DFT results

| formula | symmetry | case | theory | remark | calculated bandgap energy [eV] | observed |
|---|---|---|---|---|---|---|
| α-beryllium diiodide | Ibam | - | DD-PBE0 | - | 5.6 | - |
| Cs3TaS2Se2 | Fmm2 | -1% biaxial strain in the (001) plane | LDA | - | 2.4 | - |
| orthorhombic LaNi | Cmcm | - | mBEEF | - | 0.0 | band gap 0 eV (a metal, no gap) |
| trigonal Al₃AsSb₂ | P3m1 | biaxially strained by -0.8% in the (0001) plane | HSE06 | - | 1.1 | - |
| tetragonal Zr₄TiZn | P4/mmm | - | r2SCAN | - | 0.0 | - |
| monoclinic Ge₅Si₃C₆ | Cm | - | PBEsol | - | 0.0 | - |
| AlGaN2 | Pmc21 | - | GW (G0W0 from HSE06) | - | 5.0 | - |
| hexagonal BaAuAs | P6̄m2 | - | optB88-vdW | - | 0.0 | - |
| orthorhombic ZrIrCu | Cmcm | pressurized to 10 GPa | HSE06 | - | 0.0 | - |
| tetragonal AgAlCl₄ (silver tetrachloroaluminate) | I4̄ | - | HSE06 | - | 5.3 | - |
| tetragonal NbMoSi₄ | P4/mmm | - | WC | - | 0.0 | - |
| NbRhZn | I4mm | - | HSE06 | - | 0.0 | - |
| orthorhombic Sr₂CuO₃ (distrontium copper trioxide) | Immm | uniaxial [001] strain of -1% | PBEsol | - | 0.0 | unstrained Sr2CuO3 (Immm): optical gap 1.5 eV (roughly, the absorption edge, at an unstated temperature) |
| rhombohedral Al₇As₄Sb₃ | R3m | in the Al₇P₄Sb₃ lattice | PBEsol | - | 0.4 | Al7As4Sb3 (alloy, F-43m): band gap 1.64 eV (film, photocurrent spectrum) |
| rhombohedral TiNbMo₂O₆ | R3 | - | HSE06 | doubtful | 0.5 | - |
| 1T-hafnium(IV) sulfide | P3̄m1 | uniaxial [112̄0] strain of -1.5% | BEEF-vdW | - | 1.2 | unstrained HfS2 (1T layered, P-3m1): band gap 2.0 eV |
| MgHgS2 | P3m1 | - | DD-RSH-CAM | - | 2.0 | - |
| CdZnSSe | P3m1 | -0.8% biaxial strain in the (0001) plane | LDA | - | 1.1 | Cd0.5Zn0.5S0.5Se0.5 (wurtzite, P63mc): band gap 2.45 eV (film, 300 K, optical transmission) |
| WGa2 | Cmcm | - | MS-B86bl | - | 0.0 | - |
| tetragonal SrCaF₄ | P4/mmm | - | HSE06 | - | 9.1 | - |
| rhombohedral Zr₃N₂ | R3̄m | - | r2SCAN+SOC | - | 0.0 | - |
| Sr3VPO8 | R3m | - | r2SCAN | - | 4.2 | - |
| tetragonal Ti₅MoCo₄ | P4/mmm | biaxially strained by -0.75% in the (110) plane | HSE06 | - | 0.0 | - |
| PbHg2MgTe4 | I-4 | - | SCAN | - | 0.8 | - |
| tetragonal Ag₂CdSe₄ | I4₁/a | pressurized to 8 GPa | HSEsol | - | 0.8 | - |
| TaNbAsBi | Pmm2 | - | WC | - | 0.0 | - |
| triclinic BeCdGeS₃O | P1 | +2% equibiaxial strain in (010), other strain components zero | LDA | - | 1.5 | - |
| tetragonal MgAgCu₂ | I4/mmm | - | TPSS | - | 0.0 | - |
| monoclinic InGa₂AlAs₄ | Cm | - | HSE06 | - | 1.3 | - |
| orthorhombic Sn₄SiGe₃ | Pmm2 | - | mBEEF | - | 0.0 | - |
| palmierite-type strontium orthovanadate | - | biaxially strained by -2.4% in the (0001) plane | r2SCAN | - | 4.1 | unstrained Sr3V2O8 (R-3m): band gap 3.45 eV (powder, 295 K, UV-visible diffuse reflectance) |
| rhombohedral Rb₄MgP₂ | R3̄m | in the Rb₄CdP₂ lattice | HSE06 | - | 1.0 | - |